Computed values

At the DFT (r2SCAN) level, Zr4Ta4N11 [P-1] shows a formation energy of -1.43 eV per atom.
According to DD-r2SCANH with spin-orbit coupling, Cs3In2AlTe6 [I4/mcm] has an excess of the least direct gap over the band gap by DD-r2SCANH of 0.03 eV.
According to DFT (r2SCAN), LuScMg4Rh4 [P4/mmm] has a density of 7.07 g/cm³, an energy above competing phases of 8 meV/atom, a cohesive energy of 4.37 eV/atom and a states at Fermi level of 0.35 per eV per atom.
According to DFT (r2SCAN), Ni3Cr2Te4 [P42/m] has a largest atomic moment of 3.40 μB, a magnetisation of 0.00 T, a size of the spin polarisation at Fermi level of 0.00 % and a lead of parallel spins over the best other order of -59 meV per magnetic atom.
According to RPBE, Pd6Ge2Bi(11-22) surface [P-62c] has an adsorption energy of H by RPBE of -0.28 eV.
According to HSE06+D3, ordered In0.5Ga1.5O3 [R3m] has a computed least direct gap of 3.67 eV, a computed band gap with spin-orbit coupling of 3.60 eV, a density of 6.56 g/cm³ and an energy above competing phases of 68 meV/atom. Experiment gives In0.5Ga1.5O3 (alloy, monoclinic beta-Ga2O3 type (dominant), C2/m) a band gap of 4.55 eV (film).
According to DFT (r2SCAN), InAl(BO3)2(01-12) surface [R-3] has a surface energy of 1.25 J/m².
At the r2SCAN+U level, Ba2Fe2GeO7 [P21] shows a formation energy of -2.35 eV per atom.